Computed values

Q: What does r²SCAN give for Ag2 Co1 Cu1 O4 [No. 10]?
A: The rigidity modulus is 49 GPa and the Young's modulus is 134 GPa.

Q: What does r2SCAN+rVV10 give for lithium aluminum ditelluride [No. 122]?
A: The calculated energy band gap is 2.66 eV.

Task: estimate the r2SCAN+rVV10 result for Sn2P2S6 [P21/c].
Answer: compression modulus 25 GPa

Task: estimate the HSE06 result for Cl1 Ga1 Gd1 [No. 164].
Answer: calculated direct band gap 0.45 eV

In experiments on BP (F-43m), the thermal conductivity is 350 W/(m K) (300 K).
Task: estimate the Slack's formula on r2SCAN's elastic constants result for zinc-blende boron monophosphide.
Answer: lattice thermal conductivity estimated with the Slack equation at 300 K 429.69 W m⁻¹ K⁻¹

Q: What does a thermal average over PBEsol's bands (fitted to HSE06's, with spin-orbit coupling) give for 3C-gallium monophosphide?
A: The valence-band conductivity effective mass based on HSE06 bands is 0.494 m0.

Task: estimate the r²SCAN result for Zr5O2 [C2/c].
Answer: V/N 17.1 Å³ per atom

Task: estimate the harmonic phonons in HSE06 (as a correction to r2SCAN's, with PBEsol+U's Born charges) result for Fe2 O5 Rb4 [No. 15].
Answer: ⟨ω<sub>ph</sub>⟩ (HSE06) 236 cm^-1, E<sub>ZPE</sub> from HSE06 phonons 43.9 meV per atom, lowest phonon frequency at cell-doubling wavevectors (HSE06, negative if imaginary) 23 cm^-1, highest HSE06 phonon frequency 772 cm^-1 and HSE06-calculated mean force constant of the iron sublattice 339.9 N/m

Task: estimate the PBE0 result for Sm3WO6Cl3 [P63/m] (remark: 4f levels left out).
Answer: calculated direct band gap 5.17 eV and bandgap calculated with spin–orbit coupling (SOC) 5.13 eV

Task: estimate the HSE06 with independent particles, at long wavelengths result for Cu2 Se3 Si1 [No. 9].
Answer: Δn(ω→0) (IPA on HSE06 bands) 0.072 and zero-frequency refractive index n(0) from HSE06 bands in the IPA 2.78

Measurements on K3 Si1 Te3 (C2/m) find a volume of 37.13 Å³/atom (diffraction).
Q: What does r2SCAN+rVV10 give for K3 Si1 Te3 [No. 12]?
A: The V/N is 36.6 Å³ per atom.

Task: estimate the strained cells' stresses (r2SCAN) result for Cu2InBS4 [I-4].
Answer: longitudinal modulus used as AMSET input 144 GPa

Task: estimate the AMSET without the carriers' screening of phonons (r2SCAN's bands fitted to HSE06's, with spin-orbit coupling) result for Ag2 S1 Se3 Si1 Zn1 [No. 8].
Answer: electron mobility at 900 K (AMSET) 66 cm2/V·s, AMSET-calculated power factor (PF) at 900 K, maximised over electron concentration 5.4 μW/(cm K²), S (AMSET, n<sub>e</sub> = 10¹⁹ cm⁻³, T = 900 K) -227 uV/K, peak n-type ZT at 900 K with an assumed lattice thermal conductivity 0.37, electron mobility μ<sub>e</sub> at 900 K along the second-highest-mobility axis (AMSET) 67 cm2/V·s and polar optical phonon scattering rate of electrons in the pure crystal at 900 K 121.9 per ps

Q: What does r²SCAN give for barium yttrium tantalate [No. 87]?
A: The V/N is 15.1 Å³ per atom.

Task: estimate the HSE06 result for PrP<sub>3</sub>O<sub>9</sub>·5H<sub>2</sub>O [No. 2] (remark: 4f levels left out).
Answer: calculated energy band gap 7.38 eV

Task: estimate the HSE06 result for As2 Mg1 O6 [No. 162].
Answer: κ<sub>L</sub> along the highest-κ<sub>L</sub> direction (HSE06, 300 K) 24.49 W m⁻¹ K⁻¹

Q: What does r²SCAN give for C16 Zr2Ni [I4/mcm]?
A: The r2SCAN resistivity of a square wire of width 8 nm at 300 K, including any spin-orbit correction is 92.7 micro-ohm cm, the τ<sub>Drude</sub> (300 K, r2SCAN, SOC-corrected where applicable) is 6.0 fs, the phonon contribution to the resistivity at 77 K from Ziman's formula with the r2SCAN functional and any spin-orbit coupling (SOC) correction is 15.70 micro-ohm cm, the ω<sub>p</sub> (r2SCAN + SOC correction, if any) is 3.07 eV, the (1/ρ)(dρ/dT) of the phonon-limited resistivity at 300 K in r2SCAN with any SOC correction is 0.352 % per K and the r2SCAN electrical resistivity anisotropy ratio (max/min, including any SOC correction) is 1.39.

Q: What does r²SCAN give for Ag1 Al3 P2 Te2 [No. 115]?
A: The ρ<sub>calc</sub> is 4.17 g/cm³, the signed distance to the hull of all other phases (positive above) is 60 meV per atom and the cohesive energy is 3.66 eV atom⁻¹.

Q: What does r²SCAN give for Ba4AlSi3 [Amm2]?
A: The rigidity modulus is 20 GPa and the Young's modulus is 48 GPa.

Q: What does r2SCAN+rVV10 give for Cu3TaTe4 [P-43m]?
A: The formation energy from the elements is -0.29 eV atom⁻¹.

As measured, ZrMo2O8 (ε) has a bulk modulus of 74 GPa.
Task: estimate the r²SCAN result for ZrMo2O8 [C2/c].
Answer: compression modulus 103 GPa

Task: estimate the r2SCAN's bands fitted to HSE06's (with spin-orbit coupling) result for Cd4 S3 Se1 [No. 31].
Answer: HSE06 band gap of the underlying bands, including spin–orbit coupling 2.00 eV

Q: What does r2SCAN+U give for Ag2 O4 Zn1 [No. 141]?
A: The calculated direct band gap is 0.93 eV.

Q: What does r²SCAN give for the (101) surface of La2C2Se [C2/c]?
A: The γ<sub>surf</sub> is 0.63 J/m2.